Calculated properties

- anatase titanium dioxide in I4<sub>1</sub>/amd: GW (G₀W₀@PBE) computed energy band gap 3.58 eV [expt.: band gap = 3.2 eV (anatase, bulk)]
- LaScO<sub>3</sub> (lanthanum scandate) in P3m1: PBEsol computed energy band gap 3.52 eV [expt.: LaScO3 (Pnma): band gap = 6.0 eV (onset of optical conductivity)]
- Nb-Cd compound NbCd in Pmma, (001) in-plane biaxial strain of +0.5%: PBEsol computed energy band gap 0.00 eV
- Hg<sub>2</sub>Cd<sub>2</sub>S<sub>3</sub>Se in P3m1: PBE+D3(BJ) computed energy band gap 0.00 eV
- In<sub>4</sub>PAsSb<sub>2</sub> in R3m: r2SCAN computed energy band gap 0.00 eV
- A15 V3As in Pm-3n: B3LYP computed energy band gap 0.00 eV [expt.: band gap = 0 eV (A15, a metal, no gap)]
- ordered In<sub>0.5</sub>Al<sub>0.5</sub>Sb in R3m: HSE06 computed energy band gap 0.86 eV
- Sc2HfGeO7 in Cmc21: mBJ computed energy band gap 2.96 eV
- strontium zirconium tin oxide (Sr<sub>2</sub>ZrSnO<sub>6</sub>) in P4/mmm, at 6 GPa: PBE0@PBE computed energy band gap 6.62 eV
- W2SSe3 in P3m1: HSE06 computed energy band gap 1.40 eV
- TaMoSeSTe<sub>2</sub> in P3m1: PBEsol+SOC computed energy band gap 0.00 eV
- Cu<sub>3</sub>NbSe<sub>2</sub>S<sub>2</sub> in Cmm2, (001) in-plane biaxial strain of +1%: r2SCAN computed energy band gap 1.59 eV
- Cd<sub>2</sub>SnGeO<sub>6</sub> in R3, constrained to the Cu<sub>2</sub>SnGeO<sub>6</sub> lattice: r2SCAN0 computed energy band gap 4.71 eV
- SnGeS2 in R3m: HSE06@PBE (remark: doubtful) computed energy band gap 0.46 eV
- BSb (boron antimonide), two-dimensional crystal, biaxial in-plane strain ε = +3.6%: PBE+D3(BJ) computed energy band gap 0.40 eV
- RbLuSeTe in Pmm2: PBE+D3 computed energy band gap 1.65 eV
- La2AlInGeSi in Imm2, +0.75% uniaxial strain along [100]: LDA computed energy band gap 0.00 eV
- ordered WSe<sub>0.5</sub>Te<sub>1.5</sub> in P3m1: GW (G₀W₀@LDA) computed energy band gap 0.94 eV
- NiAs-type MoN in P63/mmc: PBEsol computed energy band gap 0.00 eV [expt.: MoN (P63mc): band gap = 0 eV (a metal, no gap)]
- monoclinic HfO2 in P21/c, -3% uniaxial strain along [100]: HSE06@PBE computed energy band gap 5.85 eV [expt.: unstrained HfO2 (monoclinic, P21/c): band gap = 5.8 eV]
- cesium indium chloride (CsInCl<sub>4</sub>) in P4<sub>2</sub>/nmc, constrained to the CsScCl<sub>4</sub> lattice: PBEsol computed energy band gap 3.74 eV
- In2SeS in R3m: GW (G₀W₀@PBE) computed energy band gap 1.20 eV
- Pb-Li-Sn compound PbLi<sub>2</sub>Sn in Fm-3m, [110], [001] shear strain component = +3%: PBE computed energy band gap 0.00 eV
- Ti-Nb-Ru-Al compound Ti<sub>2</sub>NbRu<sub>4</sub>Al in R-3m: PBE computed energy band gap 0.00 eV